First-principles data

formula	symmetry	system	method	result	observed
SiSe2	P-3m1	-	HSE06+BSE	median optical excitation energy 4.968 eV	-
Ti4C2SnPb	P2/m	-	DFT-r2SCAN	average volume per atom 15 A^3/atom	-
Nb2Ti3Cu4	P-3m1	on the lattice of Nb2Ti3Mo4	DFT-HSE06	calculated bandgap energy 0.0 eV	-
lead zirconium hafnium oxide (Pb3ZrHf2O9)	Cm, monoclinic	in the unit cell of Pb3ZrTi2O9	LAK	calculated min. direct gap 3.529 eV	-
D03 SnNi3	-	at a pressure of 16 GPa	v2-sregTM	calculated bandgap energy 0.0 eV	SnNi3 (P63/mmc) at ambient pressure: band gap 0 eV (metallic, no gap)
Pt3Ti2S3Se7	P3m1, trigonal	-	r2SCAN+D3(BJ)	electronic density of states near the Fermi level (within about 0.4 eV) 0.220 states/eV per atom	-
FeAsO4	C2, monoclinic	-	PBEsol+DMFT	calculated bandgap energy 4.6 eV	-
Co2Ag2Rh3	Cm	on the lattice of Co2Ag2Cu3	DFT-PBEsol	⟨dNN⟩ 2.499 Å; mean bond length between the Rh site and its 12 nearest neighbours 2.634 Å	-
Fe-Co-Mn compound Fe2CoMn3	P2/m, monoclinic	(010) in-plane biaxial strain of -1%	CHGNet 0.3.0 (machine-learned potential)	average volume per atom 10 A^3/atom	-
AuZn5	P21/m	-1.5% biaxial strain in the (010) plane	DFT-PBEsol	electronic density of states near the Fermi level (within about 0.4 eV) 0.264 states/eV per atom; strain-induced change in total energy 2.371 meV per atom; average in-plane normal stress (+ tensile, − compressive) -1.448 GPa	-
CH6BF4N3	R3m, rhombohedral	at a pressure of 6 GPa	DFT (LDA)	calculated min. direct gap 5.659 eV	CH6BF4N3 (R3m) at ambient pressure: optical gap 6.42 eV (UV transmission cut-off edge)
Sn2PtS3Se3	P3m1	-1.6% biaxial strain in the (0001) plane	r2SCAN+D3(BJ)	average volume per atom 23 A^3/atom	-
tantalum vanadium boride (TaV3B4)	P-1, triclinic	-	DFT-PBEsol	average volume per atom 10 A^3/atom	-
USbAsO6	-	two-dimensional (2D) nanosheet, ε_biax = +2% in plane	DFT-PBEsol	calculated bandgap energy 2.1 eV	-
Ga2Al4P5As	P3m1	-	DFT-PBEsol	formation energy -0.5 eV/atom	-
VSi2	Fm-3m	-	MGGAC	electronic density of states near the Fermi level (within about 0.2 eV) 0.773 states/eV per atom; average vF 4.833 10⁵ m/s; spin polarisation of the electronic states near the Fermi level 55.39 %; max. atomic spin moment ms 2.049 Bohr magnetons	-